Computed values

[r²SCAN] Ti5Te8 (space group C2/m): mean atomic volume = 26.3 Å³ per atom
[rev-vdW-DF2] pilsenite (Bi4Te3): mean atomic volume = 34.8 Å³ per atom [expt.: volume 34.22 Å³/atom (diffraction)]
[r²SCAN] P3Sc4Te (space group P63/mmc): mean atomic volume = 20.3 Å³ per atom
[r2SCANh] AlNaO4Ti (space group Pmc21): mean atomic volume = 9.6 Å³ per atom
[r²SCAN] Heusler Co2FeSi: mean atomic volume = 11.0 Å³ per atom
[r²SCAN] CrNiP (space group Pnma): mean atomic volume = 11.8 Å³ per atom
[r²SCAN] calcite-type strontium carbonate (space group R-3c): mean atomic volume = 14.4 Å³ per atom [expt.: SrCO3 (Pnma): volume 12.95 Å³/atom (diffraction)]
[r²SCAN] CaGeN (space group C2/m): mean atomic volume = 17.2 Å³ per atom
[r²SCAN] B2Co9Ge4 (space group I-42m): mean atomic volume = 10.7 Å³ per atom
[r2SCAN+rVV10] MgCd3S4 (space group P-43m): mean atomic volume = 24.4 Å³ per atom
[HSE06] F6HfV (space group Fm-3m): mean atomic volume = 17.0 Å³ per atom [expt.: volume 16.25 Å³/atom (diffraction)]
[rev-vdW-DF2] orthorhombic SiSe2 (space group Ibam): mean atomic volume = 27.8 Å³ per atom [expt.: volume 28.28 Å³/atom (diffraction)]
[r2SCAN+rVV10] AlBr6Rb (space group P1): mean atomic volume = 34.5 Å³ per atom
[r²SCAN] Cu2Sn2Sr (space group C2/m): mean atomic volume = 22.4 Å³ per atom
[r2SCAN+U] MnW(PO4)2 (space group P21/m): mean atomic volume = 12.2 Å³ per atom
[r²SCAN] γ-Nb4N3 (space group I4/mmm): mean atomic volume = 11.9 Å³ per atom